{"compound": "alpha′-Ag3In", "space_group": "Pm-3m", "method": "r2SCAN meta-GGA", "remark": "without LO-TO splitting", "highest optical phonon frequency at Γ [1/cm]": 148}
{"compound": "trigonal tellurium", "space_group": "P3121", "method": "DFT-LDA", "remark": "without LO-TO splitting", "highest optical phonon frequency at Γ [1/cm]": 124, "experimental value": "highest zone-centre phonon 142 cm⁻¹ (Raman)"}
{"compound": "CuPt-ordered InGaSb2", "space_group": "R3m", "system": "at 2 GPa", "method": "r2SCAN meta-GGA", "remark": "without LO-TO splitting", "highest optical phonon frequency at Γ [1/cm]": 217}
{"compound": "ZrNbCSi", "space_group": "R3m", "method": "SevenNet-l3i5 (machine-learned potential)", "remark": "without LO-TO splitting", "highest optical phonon frequency at Γ [1/cm]": 545}
{"compound": "cubic CuGaAl", "space_group": "F-43m", "method": "SevenNet-l3i5 (machine-learned potential)", "remark": "without LO-TO splitting", "highest optical phonon frequency at Γ [1/cm]": 232}
{"compound": "monoclinic MgCdZn2Te4", "space_group": "Pm", "method": "PET-OMAD-S+D3(BJ) (machine-learned potential)", "remark": "without LO-TO splitting", "highest optical phonon frequency at Γ [1/cm]": 282}
{"compound": "cubic scandium(III) nitride (ScN)", "space_group": "Fm-3m", "system": "constrained to the TiN lattice", "method": "SevenNet-l3i5 (machine-learned potential)", "remark": "without LO-TO splitting", "highest optical phonon frequency at Γ [1/cm]": 458, "experimental value": "ScN (Fm-3m): highest zone-centre phonon 340.7 cm⁻¹ (film, spectroscopic ellipsometry)"}
{"compound": "orthorhombic Sn3HfO8", "space_group": "Cmmm", "system": "constrained to the Sn3GeO8 lattice", "method": "SevenNet-0 (machine-learned potential)", "remark": "without LO-TO splitting", "highest optical phonon frequency at Γ [1/cm]": 794}
{"compound": "orthorhombic B4P2AsSb", "space_group": "Pmm2", "method": "r2SCAN meta-GGA", "remark": "without LO-TO splitting", "highest optical phonon frequency at Γ [1/cm]": 741}
{"compound": "cubic CdPdAl2", "space_group": "Fm-3m", "method": "DFT (PBE)", "remark": "without LO-TO splitting", "highest optical phonon frequency at Γ [1/cm]": 193}
{"compound": "trigonal LaScAl2O6", "space_group": "P-3m1", "method": "MACE-MPA-0 (machine-learned potential)", "remark": "without LO-TO splitting", "highest optical phonon frequency at Γ [1/cm]": 786}
{"compound": "1T-TiTe2", "space_group": "P-3m1", "system": "+2% biaxial strain in the (0001) plane", "method": "PBE+D3(BJ)", "remark": "without LO-TO splitting", "highest optical phonon frequency at Γ [1/cm]": 273}
{"compound": "trigonal Ga2AlB3N6", "space_group": "P3m1", "method": "PET-OMat-S (machine-learned potential)", "remark": "without LO-TO splitting", "highest optical phonon frequency at Γ [1/cm]": 1162}
{"compound": "alpha-PbO", "space_group": "P4/nmm", "method": "PBE+D3(BJ)", "remark": "without LO-TO splitting", "highest optical phonon frequency at Γ [1/cm]": 399}
{"compound": "w-boron nitride", "space_group": "P63mc", "system": "+3% axial strain along [0001] at fixed cross-section", "method": "r2SCAN meta-GGA", "remark": "without LO-TO splitting", "highest optical phonon frequency at Γ [1/cm]": 1121, "experimental value": "unstrained BN (hexagonal, P63/mmc): highest zone-centre phonon 1370 cm⁻¹ (Lorentz oscillator parameters from literature infrared data)"}
{"compound": "tetragonal Li2PbIn", "space_group": "P4/mmm", "method": "PET-OMAD-S (machine-learned potential)", "remark": "without LO-TO splitting", "highest optical phonon frequency at Γ [1/cm]": 295}
{"compound": "CsCl-type TiFe", "system": "(001) biaxial strain, ε = +1.2%", "method": "EAM (force field)", "remark": "without LO-TO splitting", "highest optical phonon frequency at Γ [1/cm]": 266}
{"compound": "V3In2N", "space_group": "P4132", "method": "PET-OMat-S (machine-learned potential)", "remark": "without LO-TO splitting", "highest optical phonon frequency at Γ [1/cm]": 441}
{"compound": "hexagonal LiIr6P4", "space_group": "P-6m2", "method": "DFT (PBE)", "remark": "without LO-TO splitting", "highest optical phonon frequency at Γ [1/cm]": 468}
{"compound": "trigonal Pt2Al3", "space_group": "P-3m1", "system": "constrained to the Pt2Ga3 lattice", "method": "DFT (PBE)", "remark": "without LO-TO splitting", "highest optical phonon frequency at Γ [1/cm]": 318}
{"compound": "zinc-blende gallium(III) antimonide", "space_group": "F-43m", "method": "DFT (PBE)", "remark": "without LO-TO splitting", "highest optical phonon frequency at Γ [1/cm]": 217, "experimental value": "highest zone-centre phonon 225.6 cm⁻¹ (zinc blende, Raman scattering)"}
{"compound": "tetragonal Cu2ZnZrSe4", "space_group": "I-42m", "method": "DFT (PBE)", "remark": "without LO-TO splitting", "highest optical phonon frequency at Γ [1/cm]": 254}
{"compound": "tetragonal TaHfC2", "space_group": "P4/mmm", "method": "MACE-MPA-0 (machine-learned potential)", "remark": "without LO-TO splitting", "highest optical phonon frequency at Γ [1/cm]": 638}
{"compound": "tetragonal strontium magnesium tungstate", "method": "r2SCAN meta-GGA", "remark": "without LO-TO splitting", "highest optical phonon frequency at Γ [1/cm]": 853, "experimental value": "highest zone-centre phonon 857 cm⁻¹ (powder, Raman)"}